First-principles data

tetragonal Ga₃PSb₂ (I-4m2, No. 119), (100) slab, film 4.2 angstroms in thickness by PBE => surface formation energy 0.4 J/m2
InAlS3 (R-3), neutral Al vacancy, 30-atom cell by PBE => calculated largest gap near EF 0.859 eV, calculated energy separation between the highest filled and lowest empty states 0.000 eV
rhombohedral Bi₂Se₃, 2D form, N = 2 layers by r2SCAN+D3(BJ) => avg. NN distance rNN 2.895 Å, thickness between the outermost atoms 16.77 Å, average spacing between adjacent layers 9.782 Å
orthorhombic Ga₂AlSbAs₂ (Imm2, No. 44), (010) slab, film 8.3 angstroms in thickness by PBE+D3(BJ) => conduction band minimum below the vacuum level 4.0 eV
epsilon-AuSn₂, neutral antisite Sn on the Au sublattice (Sn_Au), 24 atoms/cell by PBEsol => electronic density of states near the Fermi level (within about 0.4 eV) 0.377 states/eV per atom
orthorhombic NiGe (Pnma, No. 62), (010) slab, film 6.9 angstroms in thickness by PET-OMat-S (machine-learned potential) => surface formation energy 1.4 J/m2
cubic TaV₄Cr (F-43m, No. 216), Nb dopant on a Ta site (Nb_Ta), 1 out of 4 by PBE => electronic density of states near the Fermi level (within about 0.4 eV) 0.761 states/eV per atom
alpha-Bi2Pd (C2/m), (010) surface, 4.3 Å film by PBE => calculated band gap 0.0 eV; vs measured: bulk Bi2Pd (C2/m): band gap 0 eV (a metal, no gap)